First-principles data

CaPt₃Ga₄ in P4/mmm, #123; HSE; second-order elastic constant C33 153.6 GPa; second-order elastic constant C44 14.90 GPa; polycrystalline Poisson's ratio ν (Hill average) 0.438; polycrystalline longitudinal sound velocity 3.490 km/s; transverse elastic wave velocity in the polycrystal 1.157 km/s; Debye temperature derived from elastic moduli 147.8 K
HfCo₃Zn₂ in P4/mmm, #123, keeping the VCo₃Zn₂ lattice; optB88-vdW; mean density of states in a window of roughly ±0.2 eV centred on E_F 0.477 states/eV per atom
SbO₂At in Cmcm, #63, -1% isotropic strain within the (001) plane; rVV10; mean atomic volume 21.4 Å³/atom
fluorite-type CoSi₂; HLE17; mean density of states in a window of roughly ±0.2 eV centred on E_F 0.338 states/eV per atom; mean carrier speed at the Fermi energy 7.817 10⁵ m/s
InGa₃P₂As₂ in P3m1, #156; HISS; computed E_g^dir 1.225 eV
LaNbO₄ in Cmc2₁, #36; SevenNet-l3i5 (machine-learned potential); mean atomic volume 14.2 Å³/atom; vs measured: LaNbO4 (C2/c): volume = 13.95 Å³/atom (diffraction)
LaNiGe₃ in I4mm, #107; r2SCAN+rVV10; mean density of states in a window of roughly ±0.2 eV centred on E_F 0.228 states/eV per atom
ScTi3Ag4 in I4mm; MACE-MPA-0 (machine-learned potential); shear modulus (VRH average) 41.73 GPa; E_Hill 110.9 GPa; second-order elastic constant C11 185.6 GPa; second-order elastic constant C12 45.73 GPa; second-order elastic constant C13 96.20 GPa; second-order elastic constant C33 123.3 GPa
Sc3Ir3Co3AlIn2 in Imm2; PET-OMat-S (machine-learned potential); shear modulus (VRH average) 69.29 GPa; E_Hill 181.2 GPa; maximum phonon frequency at Γ (simulation cell) 302.9 cm-1; mixing energy relative to ScIrCoAl and ScIrCoIn in the F4̄3m structure -1.119 meV per atom; polycrystalline Poisson's ratio ν (Hill average) 0.307; polycrystalline longitudinal sound velocity 4.947 km/s
BaSi₂ in P6/mmm, #191, -1% isotropic strain within the (112̄0) plane; r²SCAN; cell parameter a 4.103 Å; c-axis length 5.065 Å; ρ 4.297 g/cm³; mean distance to the closest neighbouring atom 2.737 Å; minimum first-shell coordination distance d_min of Ba 3.448 Å; d_max from Ba to its first coordination shell 3.493 Å; vs measured: unstrained BaSi2 (P6/mmm): a = 4.39, c = 4.83 Å (diffraction); unstrained BaSi2 (orthorhombic BaSi2 type, Pnma): density = 3.68 g/cm³
VMnAl₂ in F4̄3m, #216; HISS; mean atomic volume 12.3 Å³/atom
In₃AlP₂As₂ in R3m, #160; HSE; computed energy band gap 1.26 eV
ScMo₂B₄ in Immm, #71; r²SCAN; ΔE_f -0.71 eV per atom
WTiSiGe₃ in Amm2, #38; GGA-PBEsol; lowest q = 0 optical phonon frequency ν_opt (minus sign if imaginary) 124.8 cm-1; electron-phonon coupling constant λ 0.299; electronic mean free path ℓ at 300 K 10.08 nm
ZrV₂C₂ in Immm, #71, keeping the TiV₂C₂ lattice; r2SCAN+SOC; computed energy band gap 0.00 eV
Mg₄ZnSe₅ in R3m, #160; PET-OMat-S (machine-learned potential); second-order elastic constant C44 13.91 GPa; polycrystalline Poisson's ratio ν (Hill average) 0.338; polycrystalline longitudinal sound velocity 4.399 km/s; transverse elastic wave velocity in the polycrystal 2.177 km/s; Debye temperature derived from elastic moduli 244.7 K
AuCd₂GaO₄ in I4̄2m, #121; GGA-PBEsol; computed energy band gap 0.00 eV
ZrSiP2 in Pm; PET-OMAD-S (machine-learned potential); mean atomic volume 16.4 Å³/atom
γ-Ni₂SiO₄, -1.5% isotropic strain within the (111) plane; PET-OMat-S (machine-learned potential); E_strain 5.110 meV per atom; average in-plane stress (tensile positive) -5.732 GPa
RuRh in P6̄m2, #187; GGA-PBEsol; ΔE_f 0.03 eV per atom
SrCo2Al3 in P6/mmm; GGA-PBEsol (remark: doubtful); mean density of states in a window of roughly ±0.2 eV centred on E_F 0.693 states/eV per atom
Au3Zn in P-6m2; optB88-vdW (remark: without LO-TO splitting); top zone-centre optical mode 219 cm-1
MoRu₃Cu₂ in P4/mmm, #123, keeping the MoPt₃Cu₂ lattice; GGA-PBEsol; ρ_0λ along c 10.08 10⁻¹⁶ Ω m²
MgSe in R3m; HSE; computed energy band gap 3.63 eV; vs measured: MgSe (zinc blende, F-43m): band gap = 4.05 eV (300 K)